Y5AuCu4 (110) surface (P4/mmm), 9.8 Å film by DFT-HSE06 -> DOS near E_F (about ±0.2 eV) 0.726 states/eV per atom
Y3ZrAs4 (Cmmm), zinc substituting for arsenic (Zn_As) (next to 4 Y and 2 Zr), 1 in 16 by DFT-PBEsol -> substitution energy 2.8 eV
RbAuS2 (P4/mbm) by optB88-vdW (remark: doubtful) -> harmonic mean of the directional hole effective masses 0.955 m_e
Y2Zn4GaAl3 (P-4m2), Cd substituting for Ga, 1 in 4 by MACE-MPA-0 (machine-learned potential) -> substitution energy 0.5 eV
ScRuCoP2 (I-4m2), (100) surface, 5.7 Å film by DFT-PBEsol -> work function φ 4.5 eV
CaMgPd (Pnma), (010) surface, 8.6 Å film by DFT-HSE06 (remark: doubtful) -> DOS near E_F (about ±0.2 eV) 0.402 states/eV per atom
In6AlN7 (R3m), germanium substituting for nitrogen (Ge_N) (site 5 of 7), 14.3% Ge by DFT-HSE06 -> calculated energy separation between the highest filled and lowest empty states 0.000 eV
LiInSi2O6 pyroxene by DFT-r2SCAN -> cell length a 9.811 Å, unit-cell parameter b 9.103 Å, unit cell dimension c 5.393 Å; vs expt.: a = 9.807, b = 9.055, c = 5.383 Å (powder, 295 K, X-ray diffraction, on the paper's own axes)
Mn2Rh6B (Fm-3m) by PBEsol+DMFT -> maximum dynamically screened moment of a d shell in the paramagnetic state 3.952 μ_B, max. d-shell μ_inst 4.065 μ_B
ZnSnAsSb (010) surface (Cc), 8.6 Å film by DFT-r2SCAN -> ionization potential 4.9 eV
In2GaBAs4 (Pmm2), sulfur substituting for arsenic (S_As) (next to 2 B), 1 in 16 by DFT-r2SCAN -> total magnetic moment per cell 0.926 μ_B, largest single-site spin moment (m_max) 0.316 μ_B
W2OsTe4 (P-1) by DFT-HSE06 -> harmonic mean of the directional hole effective masses 0.467 m_e
K2AuCoO4 (Pm), Mn substituting for Co, 1 in 4 by r²SCANh -> calculated widest band gap in the vicinity of the Fermi level 3.018 eV, calculated energy separation between the highest filled and lowest empty states 3.018 eV, total magnetic moment per cell 10 μ_B, largest single-site spin moment (m_max) 3.352 μ_B
Ru2CoCu (P-6m2), neutral copper-on-cobalt antisite defect (Cu_Co), 36-atom cell by DFT-r2SCAN -> DOS near E_F (about ±0.4 eV) 1.007 states/eV per atom, spin polarization around the Fermi energy 10.74 %, largest single-site spin moment (m_max) 1.763 μ_B
Fe5Sn (10-10) surface (P-3m1), 3.5 Å film by DFT-PBEsol (remark: doubtful) -> spin polarization around the Fermi energy -43.44 %
Ba6Ni2S3O5 (C2) by PBEsol+U -> net spin moment 0.2 μB/atom
Sr3Au2Ga4 (C2/m), (001) surface, 16.9 Å film by DFT-PBEsol -> DOS near E_F (about ±0.2 eV) 0.523 states/eV per atom
Y10In3Te3 (P-62m), neutral missing tellurium atom (v_Te), 32-atom cell, from the pure elements by DFT-PBEsol -> defect formation enthalpy ΔH_f 4.3 eV
In5AlP4Sb2 (Pmm2), neutral aluminum-on-antimony antisite defect (Al_Sb), 24-atom cell, from the pure elements by PET-OMat-S (machine-learned potential) -> defect formation enthalpy ΔH_f 1.6 eV
ordered SrBiCuS2Te0.5Se0.5 (Amm2) by DFT-HSE06 -> calculated E_g 1.5 eV
In5Ga3Te4Se4 (Cm) by PET-MAD-S 1.6+D3(BJ) (machine-learned potential) -> lowest zone-centre optic mode frequency (negative when imaginary) 23.08 1/cm
BaNi3 (11-20) surface (P63/mmc), 10.2 Å film by DFT-HSE06 -> calculated E_g 0.0 eV
Sc3Pd4Ag (R-3m), neutral Sc vacancy (14-fold site), 32-atom cell, from the pure elements by DFT-PBEsol (remark: doubtful) -> defect formation enthalpy ΔH_f 2.7 eV
WTaAs3 (C2/m), (100) surface, 11.0 Å film by HISS -> calculated E_g 0.0 eV